Computed values

PBE+D3(BJ) predicts that Li1 Se6 Ti3 (P-3m1) (-1.2% isotropic strain within the (0001) plane) has a lattice constant a of 3.472 Å, a lattice constant c of 18.23 Å, a density of 5.450 g/cm³, a mean distance to the nearest neighbour of 2.544 Å, a shortest distance from Ti to its first shell of neighbours of 2.522 Å and a longest distance from Ti to its first shell of neighbours of 2.573 Å.
GGA-PBEsol predicts that Mo1 O9 W2 (Cmmm) (+1.5% strain applied along the [001] axis) has a lattice constant a of 7.400 Å, a lattice constant b of 12.78 Å, a lattice constant c of 3.860 Å, a density of 5.527 g/cm³, a mean distance to the nearest neighbour of 1.907 Å and a shortest distance from O to its first shell of neighbours of 1.895 Å.
GGA-PBE gives ScSn2BiO6 (Imm2) (at 6 GPa) a lattice constant a of 5.886 Å, a lattice constant b of 8.159 Å, a lattice constant c of 5.958 Å, a density of 6.818 g/cm³, a mean distance to the nearest neighbour of 2.068 Å and a shortest distance from O to its first shell of neighbours of 1.969 Å.
GGA-PBEsol predicts that Hf1 Mo3 N4 (P-3m1) has a lattice constant a of 2.874 Å, a lattice constant c of 11.40 Å, a density of 10.64 g/cm³ and a mean distance to the nearest neighbour of 2.174 Å.
GGA-PBEsol predicts that Hf1 N2 Nb1 (P-6m2) (10 GPa) has a lattice constant a of 2.990 Å, a lattice constant c of 5.440 Å, a density of 11.81 g/cm³, a mean distance to the nearest neighbour of 2.187 Å, a shortest distance from Hf to its first shell of neighbours of 2.219 Å and a longest distance from Hf to its first shell of neighbours of 2.219 Å.
GGA-PBEsol predicts that Nb1 Ta1 W2 (P2/m) has a lattice constant a of 2.786 Å, a lattice constant b of 4.521 Å, a lattice constant c of 5.306 Å, a density of 16.18 g/cm³, a mean distance to the nearest neighbour of 2.769 Å and a β of the conventional cell of 99.98 °.
GGA-PBE gives a sheet of SnP2S6 a lattice constant a of 6.137 Å, a mean distance to the nearest neighbour of 2.110 Å, a height between the outermost atoms of 3.374 Å, a shortest distance from Sn to its first shell of neighbours of 2.619 Å and a longest distance from Sn to its first shell of neighbours of 2.619 Å.
GGA-PBE predicts that D0a NbNi3 (-2% isotropic strain within the (001) plane) has a lattice constant a of 4.168 Å, a lattice constant b of 5.010 Å, a lattice constant c of 4.637 Å, a density of 9.226 g/cm³, a mean distance to the nearest neighbour of 2.500 Å and a shortest distance from Nb to its first shell of neighbours of 2.510 Å. When NbNi3 (Pmmn) is measured, a = 4.25, b = 5.11, c = 4.54 Å (diffraction, on the paper's own axes).
PBE+U predicts that Ba1 C2 Co1 O6 (C2/m) has a lattice constant a of 8.797 Å, a lattice constant b of 5.057 Å, a lattice constant c of 6.424 Å and a β of the conventional cell of 117.5 °.
rev-vdW-DF2 gives MoReS4 (P-3m1) a lattice constant a of 3.163 Å, a lattice constant c of 24.39 Å, a density of 6.449 g/cm³ and a mean distance to the nearest neighbour of 2.406 Å.
GGA-PBEsol gives Co7NiSi8 (R3) (+0.75% biaxial strain in the (0001) plane) a lattice constant a of 6.254 Å, a lattice constant c of 15.17 Å, a density of 6.747 g/cm³, a mean distance to the nearest neighbour of 2.310 Å, a shortest distance from Co to its first shell of neighbours of 2.301 Å and a longest distance from Co to its first shell of neighbours of 2.747 Å.
GGA-PBEsol gives Au1 H2 Na1 O2 (Pm) a lattice constant a of 3.131 Å, a lattice constant b of 3.588 Å, a lattice constant c of 5.874 Å, a density of 6.534 g/cm³, a mean distance to the nearest neighbour of 1.445 Å and a β of the conventional cell of 102.0 °.
GGA-PBEsol gives a sheet of Bi2Te3 (bismuth telluride) a lattice constant a of 4.346 Å, a mean distance to the nearest neighbour of 3.079 Å and a height between the outermost atoms of 7.499 Å.
GGA-PBEsol gives C1 N1 Zr2 (P4/mmm) (+3% strain applied along the [001] axis) a lattice constant a of 3.248 Å, a lattice constant c of 4.749 Å, a density of 6.910 g/cm³, a mean distance to the nearest neighbour of 2.297 Å, a shortest distance from C to its first shell of neighbours of 2.297 Å and a longest distance from C to its first shell of neighbours of 2.375 Å.
GGA-PBE gives cubic PTO (Pm-3m) a lattice constant a of 3.967 Å, a density of 8.059 g/cm³, a mean distance to the nearest neighbour of 2.148 Å, a shortest distance from Pb to its first shell of neighbours of 2.805 Å and a longest distance from Pb to its first shell of neighbours of 2.805 Å. Measurements on it find a = 3.961 Å (cubic perovskite). Measurements on PbTiO3 (P4mm) find a density of 7.9 g/cm³ (single crystal).
GGA-PBEsol gives α-silicon nitride (P31c) (+1% isotropic strain within the (11-20) plane) a lattice constant a of 7.817 Å, a lattice constant c of 5.690 Å, a density of 3.121 g/cm³, a mean distance to the nearest neighbour of 1.738 Å, a shortest distance from N to its first shell of neighbours of 1.733 Å and a longest distance from N to its first shell of neighbours of 1.763 Å. Experiment gives unstrained Si3N4 (α, P31c) a = 7.748, c = 5.618 Å (298 K) and a density of 3.2 g/cm³ (ceramic, hot pressed).